When KAu2P2 (I4/mmm) is calculated with BEEF-vdW (remark: without LO-TO splitting), the ω_max(Γ) is 370 cm-1.
We ran GGA-PBEsol on Fe9SnSi2 (Immm) and found that its formation energy referenced to the Fm-3m phases of Fe3Sn and Fe3Si is 26.81 meV atom⁻¹, its Poisson's ratio (Voigt–Reuss–Hill average) is 0.329, its v_L (polycrystal) is 6.327 km s⁻¹, its polycrystalline shear wave velocity is 3.191 km s⁻¹ and its Θ_D (elastic) is 474.4 K.
We ran GGA-PBEsol on LaBiFeAlO6 (R3) (remark: not the ground state; doubtful: two programs disagree under PBEsol) and found that its effective mass of electrons is 1.41 m_0.
We ran MACE-MPA-0+D3(BJ) (machine-learned potential) on K2LuGaO4 (P2/m) and found that its E_f is -2.46 eV per atom.
We ran GGA-PBEsol on Sn5C4Ge (I-4m2) and found that its lowest optical phonon frequency at Γ (imaginary shown as negative) is 40.60 cm-1.
When Sr2Ga3Al5 (P-4m2) is calculated with GGA-PBEsol, the E_f is -0.32 eV per atom.
We ran rVV10 on Co3NCl2I (Pm) (remark: doubtful) and found that its E_f is -0.30 eV per atom.
When chalcopyrite CuBSe2 is calculated with r²SCAN, the lowest optical phonon frequency at Γ (imaginary shown as negative) is 77.99 cm-1, the isotropic average of the lattice thermal conductivity tensor at 300 K is 7.419 W/m·K, the κ_lat ⊥ c at 300 K is 7.042 W/m·K and the average lattice thermal conductivity of the isotopically pure crystal at 300 K is 7.671 W/m·K.
We ran r²SCAN on WNi2 (Immm) (remark: without LO-TO splitting) and found that its ω_max(Γ) is 268 cm-1.
When WVCSi (Pmm2) is calculated with PET-MAD-S 1.6 (machine-learned potential), the lowest optical phonon frequency at Γ (imaginary shown as negative) is 164.1 cm-1.
We ran BLYP on Li2MgZnSb2 (P-4m2) and found that its effective mass of electrons is 0.07 m_0.
We ran PET-OMat-S (machine-learned potential) on Ti6O (P-31m) and found that its lowest optical phonon frequency at Γ (imaginary shown as negative) is 149.8 cm-1.
When GaS (Pnnm) is calculated with GGA-PBEsol, the lowest optical phonon frequency at Γ (imaginary shown as negative) is 62.37 cm-1, the relative permittivity ε_r (electronic contribution, averaged over directions) is 7.399 and the static refractive index n(0) averaged over directions is 2.720. Measurements on GaS (P63/mmc) find a refractive index of 2.715 (at 633 nm). Measurements on GaS (hexagonal, P63/mmc) find an electronic permittivity of 5.3 (along c).
We ran PET-OMat-S (machine-learned potential) on ZnTlAsSe (R3m) and found that its lowest optical phonon frequency at Γ (imaginary shown as negative) is 35.49 cm-1.
We ran r2SCAN+D3(BJ) on ZrPt2S5Se (P3m1) and found that its E_f is -0.91 eV per atom.
We ran r²SCAN on Zr2PtPdGe2 (P-6m2) and found that its bulk resistivity × MFP, c direction is 4.762 10⁻¹⁶ Ω m².
When ZrW2Mo2C5 (P3m1) is calculated with WC (remark: doubtful: it includes the strain energy of another functional's geometry), the E_f is -0.22 eV per atom.
When ScV3Ru4 (P4/mmm) is calculated with MACE-MPA-0 (machine-learned potential), the C44 is 88.75 GPa, the Poisson's ratio (Voigt–Reuss–Hill average) is 0.323, the v_L (polycrystal) is 6.277 km s⁻¹, the polycrystalline shear wave velocity is 3.207 km s⁻¹ and the Θ_D (elastic) is 441.5 K.
We ran r²SCAN on Ta4Zr2C3 (P31m) (cell parameters taken from Ta4Nb2C3) and found that its mean distance to the closest neighbouring atom is 2.175 Å and its ⟨d⟩ from the Zr site to its 3 NNs is 2.254 Å.
When corundum-type vanadium sesquioxide (uniaxial [0001] strain of +2.4%) is calculated with SevenNet-0 (machine-learned potential), the total energy per atom referenced to zero strain is 2.258 meV atom⁻¹ and the tension-positive uniaxial stress is 2.827 GPa.
We ran MACE-MPA-0 (machine-learned potential) on manganese(III) fluoride (MnF3) (Pm-3m) and found that its Γ-point frequency of the computational cell's topmost phonon branch is 351.3 cm-1.
When TiPtAuLi (I-4m2) is calculated with GGA-PBEsol (remark: without LO-TO splitting), the ω_max(Γ) is 405 cm-1.
We ran r²SCAN on In7N3As3Sb (Imm2) (uniaxial [001] strain of -1.6%) and found that its cell parameter a is 4.052 Å, its unit-cell parameter b is 4.066 Å, its c is 38.76 Å, its calculated density is 6.201 g/cm3, its mean distance to the closest neighbouring atom is 2.411 Å and its minimum first-shell coordination distance d_min of N is 2.215 Å.
When rock-salt zirconium nitride (+1.6% biaxial strain parallel to (110)) is calculated with r2SCAN+SOC, the DOS within ~0.2 eV of E_F is 0.327 states/eV per atom, the mean Fermi speed is 10.15 10⁵ m/s, the Drude plasma energy ħω_p averaged over directions is 8.634 eV and the mean ρ_0 × λ over crystal directions is 7.016 10⁻¹⁶ Ω m². Experiment gives ZrN (Fm-3m) a plasma energy of 8.08 eV (film, Drude-Lorentz fit to a published dielectric function).